r2SCAN+rVV10 predicts that the reaction Hf(CH3)3* + F* + CH4(g) → Hf(CH3)4* + HF(g) at a top Hf atom (originally bonded to 6 F) on amorphous HfF₄ (a-HfF₄) (1.39 nm² surface cell) (remark: not checked against measurements; one site of one small amorphous model) has a ΔE_rxn for the ligand-uptake step of 3.23 eV.
r2SCAN+rVV10 gives the etch step HBr(g) → Br (on 1 Ti) + H (on 1 O) (HBr splitting its H-Br bond, starting over Ti and O) on fluorinated anatase TiO2(001), with 4.7 terminal F per nm² (1.28 nm² surface cell) (remark: not checked against measurements) an adsorption energy before reaction (negative if bound) of -0.30 eV and a reaction energy relative to the separated reactants of -0.85 eV.
scalar-relativistic r2SCAN gives the Rh–Au pair (neutral atoms, isolated) (b = 0 trajectory on the lowest electronic state found, as a function of relative translational energy) (remark: not checked against measurements) an apsis of the collision at 1 eV of 1.948 angstrom, an apsis of the collision at 3 eV of 1.863 angstrom, an apsis of the collision at 10 eV of 1.692 angstrom, an apsis of the collision at 30 eV of 1.480 angstrom, an apsis of the collision at 100 eV of 1.217 angstrom and an apsis of the collision at 300 eV of 0.976 angstrom.
DD-r2SCAN predicts that a H interstitial defect paired with C substituting for Si in β-silicon nitride (ground-state structure at each charge state q) (remark: not checked against measurements) has a relaxation volume for q = +1, EF at the VBM of -3.0 Å³, a charge-state +1 relaxation volume, Fermi level pinned to the conduction band edge of -0.7 Å³, a rate of change of the formation energy with equibiaxial tensile strain in (001), charge +1, Fermi level at the top of the valence band of -78 meV/%, a dE_f/dε for uniaxial stress ∥ [100] (ε > 0 in tension, q = +1, EF = E_VBM, min. over orientations) of -78 meV/% and a max ∂E_form/∂ε for [100] uniaxial stress, tension positive, maximum taken over orientations, charge state q = +1, εF = VBM of 82 meV/%.
r2SCAN+rVV10 gives wurtzite AlN with 8.33% Mg and 8.33% Si on the cation sublattice ((0001)-oriented film at -3% biaxial strain, single Al₄₀Mg₄Si₄N₄₈ special quasirandom structure) (remark: this method missed its lab check) a high-frequency dielectric constant perpendicular to the c axis of 4.15 and an ε∞,∥ of 4.43.
PBE0-D3(BJ)/SMD//B3LYP-D4 predicts that H₂O + In(OH)₂(PH₂)(H₂O) → PH₃ + In(OH)₃(H₂O) (in water) (undissociated species, c = 1 mol/L, pure H2O as implicit solvent only) (remark: checked against only a few measurements) has a change in Gibbs energy on reaction at 25 °C of 33.1 kJ mol⁻¹.
transition-state theory on r2SCAN+rVV10 predicts that the etch step (*O)3ZrF + HCl(g) → (*O)2ZrClF···*OH (HCl adding across the Zr-O back bond; Zr in place of the reacting Si atom) on α-cristobalite SiO₂(101) slab terminated by 4.9 single Si–OH groups per nm² of surface (1.63 nm² surface cell) (remark: this method missed its lab check on barriers) has a log10 of the elementary-step rate per free surface site in s⁻¹ from the gas at p = 1 Torr and T = 600 °C of 4.1.
r2SCAN+rVV10 gives a free-standing (110) film of 8 cation layers cut from monoclinic (P21/c) ZrO2 (with 4 H2O taken up on each face per 39 Å² cell) (remark: not checked against measurements) an interlayer relaxation between cation layers 1 and 2 relative to the bulk (numbered from the surface, averaged over both faces) of 2.5 %, an interlayer relaxation between cation layers 2 and 3 relative to the bulk (numbered from the surface, averaged over both faces) of -1.5 %, an interlayer relaxation between cation layers 3 and 4 relative to the bulk (numbered from the surface, averaged over both faces) of 1.7 % and an interlayer relaxation between cation layers 4 and 5 relative to the bulk (numbered from the surface, averaged over both faces) of -0.8 %.
harmonic transition-state theory on RPBE//rev-vdW-DF2 gives the surface reaction SiCl₃N(C(CH₃)(NCH₃))(CH₃)(ads) → SiCl₂N(C(CH₃)(NCH₃))(CH₃)(ads) + Cl(ads) on IrSi(011) with Si termination (lattice parameters b < a < c) (remark: DFT didn't follow the whole path) a base-10 logarithm of the per-site reverse rate constant in s⁻¹ at 300 °C and unit coverages of -9.1 and a log10 of the probability of reaction per surface impingement from the gas at 300 °C of -14.9.
PBEsol predicts that Cd substituting for C in 3C-silicon carbide (F4̄3m) (net charge: +1, number of unpaired electrons: 3) (remark: its small supercell probably lowers the symmetry; from a small supercell, whose images affect the defect strongly) has a minimum principal value of the onsite force-constant tensor Φii of the cadmium atom of 14.8 eV/Å², an on-site IFC of Cd (intermediate axis) of 15.0 eV/Å² and an on-site force constant of Cd along the stiffest direction of 15.0 eV/Å².
HSE06 on r2SCAN geometries gives a Ga atom (with a share of the trapped electrons; neighbours O at 1.89, 1.90 and 1.91 Å; nearest metal Zn at 2.46 Å; 2.65 Å from the defect) at interstitial H (charge -1; as a hydroxyl; nearest metals In at 2.6 Å, Zn at 2.6 Å, Ga at 2.7 Å, In at 2.7 Å and In at 2.7 Å) in am-InGaZnO₄ (remark: such values missed their lab check; a learned potential made the glass; metals trap two of the electrons, and in HSE06 such forms are almost never as stable as charge +1) a ⁷¹Ga NMR quadrupolar coupling parameter C_Q of -21.6 MHz and a quadrupole asymmetry parameter η of 0.46.
a mean-field microkinetic model on rev-vdW-DF2 (worse than guessing on published processes) gives thermally activated (plasma-free) ALD of CoAl on CoAl(110) exposing both Al and Co, half-cycles in the order CoH(PF₃)₄, AlH(CH₃)₂ (doses: 10 Pa for 2 s then 100 Pa for 10 s, with 5 s purges) (remark: this model missed its lab check; growth from the precursor alone may be false; no growth of CoAl, with solid C favoured; that may be false, as this functional puts deposition too far uphill) a net Al GPC at 100 °C of 0.00 atoms/nm² and a net Co GPC at 100 °C of 0.00 atoms/nm².
optB88-vdW//rev-vdW-DF2 predicts that platinum triiodide (C2/c) (remark: not checked against measurements) has an E_f (from solid Pt and I₂ gas) of -0.5 eV atom⁻¹.
RPBE//rev-vdW-DF2 predicts that the reaction Ir(CH2CHCHCH2)* → Ir(CH2CHCCH2)* + H* on Ir(211) (remark: this method puts whole depositions too far uphill) has a ΔE_rxn (species adsorbed separately) of 0.27 eV.
scalar-relativistic ωB97M-V predicts that the Zr–Sn pair (neutral atoms, isolated) (zero of energy at infinitely separated atoms, lowest electronic state obtained) (remark: not checked against measurements) has a pair potential V(r) at r = 0.3 Å of 11659.3 eV, a pair potential V(r) at r = 0.35 Å of 8010.3 eV, a pair potential V(r) at r = 0.4 Å of 5510.4 eV, a pair potential V(r) at r = 0.45 Å of 3919.8 eV, a pair potential V(r) at r = 0.5 Å of 2890.8 eV and a pair potential V(r) at r = 0.6 Å of 1672.6 eV.
ωB97M-V//ωB97X-D3(BJ) gives gaseous FeCp(NH2) (name: amido(cyclopentadienyl)iron) (remark: not checked against measurements; spin-contaminated) a vertical ionization energy of 7.66 eV.
r2SCAN gives an In atom (bonded to 6 O; to 5 O without the defect; 3.45 Å from the defect) at an O vacancy holding one H (charge -1; as H on metal; the missing O was bonded to 3 In; nearest metals In at 1.8 Å, In at 1.9 Å, In at 2.2 Å, In at 3.5 Å and In at 3.5 Å) in am-In₂O₃ (remark: not checked against measurements; a learned potential made the glass; it may ionize in a larger cell; metals trap two of the electrons, and in HSE06 such forms are almost never as stable as charge +1; without the cell's charged background, about 0.2 eV higher per unit of positive charge; with the core hole its sign may differ) an initial-state In 1s binding energy relative to the average for indium in the defect-free film of -0.10 eV and a defect-induced initial-state shift in the In 1s binding energy of the same atom of -0.11 eV.
r2SCAN+rVV10 predicts that one Mo atom on free-standing pristine monolayer 1H-WSe2 (remark: not checked against measurements; a trap on the path costs more to leave; assumes that the spin changes freely) has an Eb for penetration through the sheet, from the landing site of 1.22 eV.
PBEsol gives Ti on Si's site paired with one Si vacancy in Ti5Si3 (P63/mcm) (remark: the same calculation in r2SCAN missed its lab check on diffusion in compounds) an E_f,eff (300 °C, stoichiometric composition) of 3.30 eV.
a collision-limit estimate on CCSD(T)//PBE0-D3(BJ) gives the gas-phase reaction VI2 → VI + I (remark: not checked against measurements; the program warned about an electronic state; a large T1 diagnostic) a log10 of the upper limit to the high-pressure-limit rate constant (s⁻¹) at 200 °C of -19.8, a log10 of the upper limit to the high-pressure-limit rate constant (s⁻¹) at 300 °C of -13.4 and a log10 of the upper limit to the high-pressure-limit rate constant (s⁻¹) at 400 °C of -9.0.
HSE06 on r2SCAN geometries gives an O atom (neighbours Ga at 1.91 Å (which has 4 O), Zn at 2.08 Å (4 O), In at 2.25 Å (5 O), In at 2.31 Å (5 O); 2.26 Å from the defect) at an O vacancy (charge +2; the missing O was bonded to 1 In and 2 Ga; nearest metals In at 2.2 Å, Ga at 2.2 Å, Ga at 2.3 Å, In at 3.4 Å and Zn at 3.4 Å) in amorphous mixed oxide of indium, gallium and zinc in the atomic proportions 2:3:1 (remark: such values missed their lab check; a learned potential made the glass) a C_Q(¹⁷O) of -3.06 MHz and a quadrupole asymmetry parameter η of 0.89.
optB88-vdW//rev-vdW-DF2 predicts that the reaction Ru(hfac)2(CO)2* + O* → Ru(hfac)(CO)2* + CF3C(O)2CHC(CF3)O* on Ru(0001) (hfac: hexafluoroacetylacetonate) (remark: this method puts whole depositions too far uphill) has a ΔE_rxn (species adsorbed separately) of -0.23 eV.
DD-RSH-CAM predicts that Ga substituting for Hf in ordered Hf₀.₅Zr₀.₅O₂ (Cmmm) (remark: the carriers may be the host's own; a charge may not be stable; this method missed its lab check) has a (−/3−) thermodynamic transition level above the valence band edge of 6.04 eV and a (−/3−) thermodynamic transition level below the conduction band edge of 0.41 eV.
PBEsol ΔSCF on r2SCAN+rVV10 geometries predicts that a Si atom (bonded to 4 Cl, and to O of the surface) of intact adsorbed SiCl4 on bare monoclinic HfO2(-111) (coverage 0.76 per nm²) (remark: not checked against measurements; at best metastable, as a reacted form is lower) has a ΔEB(Si 2p3/2) relative to Si bound to 4 Cl in SiCl₄(g) of -1.88 eV.
r2SCAN+rVV10 gives one Ne atom in amorphous AlN (at one cell's bottleneck, in a ring of 4 Al and 4 N atoms, centred 1.85 Å from the nearest atom of the undisturbed glass, closest contact Ne to Al 1.99 Å, at the transition state) (remark: a learned potential made the glass; bonds of the glass change) a highest harmonic frequency of the guest (host atoms fixed) of 530 cm-1 and a 2nd highest guest harmonic frequency in the frozen-host approximation of 410 cm-1.
a collision-limit estimate on ωB97M(2)//PBE0-D3(BJ) gives the gas-phase reaction AlMe3(PH3) → AlMe3 + PH3 (remark: not checked against measurements; at the collision or kT/h limit) a log10 of the upper limit to the high-pressure-limit rate constant (s⁻¹) at 200 °C of 13.0 and a log10 of the upper limit to the high-pressure-limit rate constant (s⁻¹) at 300 °C of 13.1.
r2SCAN predicts that YNi2 (Fd-3m) has an a-axis lattice constant of 7.122 angstrom. When YNi2 (Fd-3m) is measured, a = 7.12 Å (diffraction).
scalar-relativistic LDA predicts that an isolated pair of neutral Al and Ba atoms (lowest electronic state found, relative to the separate atoms) (remark: not checked against measurements) has a pair potential V(r) at r = 0.6 Å of 781.9 eV, a pair potential V(r) at r = 0.7 Å of 474.7 eV, a pair potential V(r) at r = 0.8 Å of 297.0 eV, a pair potential V(r) at r = 0.9 Å of 195.9 eV, a pair potential V(r) at r = 1 Å of 135.9 eV and a pair potential V(r) at r = 1.1 Å of 97.47 eV.
r2SCAN + spin-orbit coupling + Boltzmann transport with a constant relaxation time predicts that AuLu₂ (Pnma) (r²SCAN meta-GGA geometry, axes labelled c, a, b from longest to shortest) (remark: the same calculation in r2SCAN missed its lab check on Hall coefficients for a constant mean free path; the mean Hall coefficient's sign depends on the scattering that is assumed) has an ordinary low-field Hall coefficient RH for B ∥ a at 295 K (negative for electrons) of 11.4 ×10⁻¹⁰ m³/C, an ordinary low-field Hall coefficient RH for B ∥ b at 295 K (negative for electrons) of -30.0 ×10⁻¹⁰ m³/C, an initial slope dρ_H/dB of the ordinary Hall resistivity at 295 K for B ∥ c (negative if electron-like) of 20.1 ×10⁻¹⁰ m³/C and an orientation-averaged normal Hall coefficient at 295 K (low field, negative for n-type conduction) of 0.490 ×10⁻¹⁰ m³/C.
rev-vdW-DF2 gives Zr substitutional at the S site of freestanding single-layer 1T-ZrS₂ (remark: a further charge may be stable) a lowest-energy charge state for a mid-gap Fermi level of 1 e.
harmonic transition-state theory on RPBE//rev-vdW-DF2 predicts that the surface reaction CC(C)NH₂_ads → CCNH₂_ads + C_ads over Co(0001) has a log10 of the forward rate coefficient in s⁻¹ at 200 °C of 0.8, a log10 of the forward rate coefficient in s⁻¹ at 300 °C of 3.0, a log10 of the forward rate coefficient in s⁻¹ at 400 °C of 4.6 and a base-10 logarithm of the per-site reverse rate constant in s⁻¹ at 300 °C and unit coverages of 6.3.
ωB97M-V/SMD//B3LYP-D4 predicts that TS2 for cleavage of the Si–O bond of the SiO₂ model cluster Si(OH)₃-OSiH₃ by HCl in water (3 further explicit waters, etchant at 1 mol/L, its parts already together, associative path; at this point: Si-O breaks) has a Si–O(leaving group) Wiberg bond index of 0.23, an IAO atomic charge at the Si centre of 1.75 e and a partial charge on the leaving oxygen from intrinsic atomic orbital analysis of -0.86 e.